First-principles data

At the r2SCAN level, caesium auride [P2₁3] shows an average volume per atom of 41 Å^3/atom. As measured, CsAu (Pm-3m) has a volume of 38.71 Å³/atom (diffraction).